Formula & Space group & Functional & Result & measured \\
\hline
CaTaO2N & Pmc21 & RPBE & a-axis lattice constant 7.893 Å; length of lattice vector b 5.658 Å; lattice parameter c 5.784 Å & - \\
TiAl3-type TaPd3 & - & r2SCAN+D3 & a-axis lattice constant 3.875 Å; lattice parameter c 7.967 Å & a = 3.89 Å (TiAl3 type (DO22)) \\
Dy2S3 & Pnma & RPBE & a-axis lattice constant 7.418 Å; length of lattice vector b 3.919 Å; lattice parameter c 15.349 Å & a = 10.624, b = 3.866, c = 10.444 Å (X-ray diffraction, on the paper's own axes) \\
Mn3O4 & I41/amd & r2SCAN & a-axis lattice constant 5.748 Å; lattice parameter c 9.431 Å & a = 5.76, c = 9.41 Å (hausmannite) \\
CuAl2-type Mn2B & - & optB88-vdW & a-axis lattice constant 5.062 Å; lattice parameter c 4.143 Å & a = 5.148, c = 4.208 Å (CuAl2 type, X-ray diffraction) \\
BaHgSe2 & Pmc21 & rVV10 & a-axis lattice constant 4.429 Å; length of lattice vector b 15.128 Å; lattice parameter c 7.698 Å & a = 4.358, b = 14.881, c = 7.59 Å (153 K, diffraction, on the paper's own axes) \\
Pb3(B3O7)(NO3) & Pnma & MS2 & a-axis lattice constant 10.389 Å; length of lattice vector b 8.008 Å; lattice parameter c 11.091 Å & a = 10.348, b = 7.891, c = 11.212 Å (293 K, diffraction, on the paper's own axes) \\
AlCl3 & C2/m & optB88-vdW & a-axis lattice constant 5.960 Å; length of lattice vector b 10.315 Å; lattice parameter c 6.118 Å; β 108.55 degrees & a = 5.914, b = 10.234, c = 6.148 Å (diffraction structure refinement, on the paper's own axes) \\